{"compound": "monoclinic Ca2WN2", "space_group": "C2/m", "method": "PBE", "length of lattice vector a [Å]": 11.04, "unit-cell edge length b [Å]": 5.168, "lattice parameter c [Å]": 6.611, "theoretical density [g/cc]": 5.771, "⟨dNN⟩ [Å]": 2.125, "angle between the a and c axes of the conventional cell [deg]": 117.0}
{"compound": "tetragonal ordered Zr0.5Hf0.5N", "space_group": "P4/mmm", "system": "lattice parameters set to ZrTiN2 values", "method": "PET-MAD-S 1.6 (machine-learned potential)", "c44 [GPa]": 90.50, "Poisson's ratio (Voigt–Reuss–Hill average)": 0.292, "polycrystalline longitudinal sound velocity [km s⁻¹]": 6.728, "transverse sound velocity vt of the polycrystalline aggregate [km s⁻¹]": 3.649, "Debye temperature ΘD from the average sound velocity [K]": 545.2}
{"compound": "Pb2SSe", "system": "sheet, +2% biaxial strain in its plane", "method": "vdW-DF-cx", "remark": "doubtful", "IP [eV]": 4.60}
{"compound": "Cu2InGaO4", "space_group": "P2/m", "system": "-2% uniaxial strain along [100]", "method": "B3LYP", "calculated band gap [eV]": 2.61}
{"compound": "trigonal ordered MnTe0.5Se0.5", "space_group": "P3m1", "system": "ferromagnetic (11-20) planes stacked antiferromagnetically", "method": "PBEsol", "total magnetic moment per atom [μ_B/atom]": 0.00}
{"compound": "Ga2AlAs3", "space_group": "Imm2", "system": "-0.8% uniaxial strain along [010]", "method": "PBE", "remark": "doubtful", "static k value": 15.3}
{"compound": "hexagonal ordered Ta0.5Nb0.5N", "space_group": "P-6m2", "system": "at a pressure of 6 GPa", "method": "r2SCAN", "length of lattice vector a [Å]": 2.929, "lattice parameter c [Å]": 5.739, "theoretical density [g/cc]": 11.75, "⟨dNN⟩ [Å]": 2.215, "mean distance between the niobium site and the 6 closest atoms [Å]": 2.223}
{"compound": "monoclinic MoTaAs3", "space_group": "C2/m", "system": "uniaxial strain ε = -1% along [100]", "method": "PBE", "longest Mo–neighbour distance in the first coordination sphere [Å]": 2.628, "⟨ε⊥⟩ [%]": 0.306}
{"compound": "tetragonal KLiTe", "space_group": "P4/nmm", "method": "PBEsol", "remark": "without LO-TO splitting", "ω_max(Γ) [cm^-1]": 334}
{"compound": "CdZnO2", "space_group": "P3m1", "method": "PBEsol", "bulk modulus K [GPa]": 117}
{"compound": "BaSrRu2O6", "space_group": "Amm2", "method": "r2SCAN", "remark": "doubtful", "total magnetic moment per atom [μ_B/atom]": 0.34}
{"compound": "trigonal CdGaGeH", "space_group": "P3m1", "method": "PET-OMat-S (machine-learned potential)", "remark": "without LO-TO splitting", "ω_max(Γ) [cm^-1]": 1297}
{"compound": "hexagonal tungsten disulfide", "space_group": "P63/mmc", "system": "uniaxial strain ε = +4.5% along [1-100]", "experiment": "WS2 (P63/mmc): highest zone-centre phonon 438 cm⁻¹ (at 300 K, by infrared reflectance, on a pressed pellet)", "method": "GFN1-xTB (tight binding)", "remark": "without LO-TO splitting", "ω_max(Γ) [cm^-1]": 439}
{"compound": "wurtzite magnesium selenide", "space_group": "P63mc", "method": "r2SCAN", "remark": "without LO-TO splitting", "ω_max(Γ) [cm^-1]": 295}
{"compound": "NbCoAl", "space_group": "Amm2", "method": "PBEsol", "density of electronic states g(E) within roughly 0.4 eV on either side of the Fermi level [states/eV per atom]": 0.946}
{"compound": "monoclinic W2MoSi6", "space_group": "C2/m", "method": "PBEsol", "formation energy from the elements [eV atom⁻¹]": -0.49}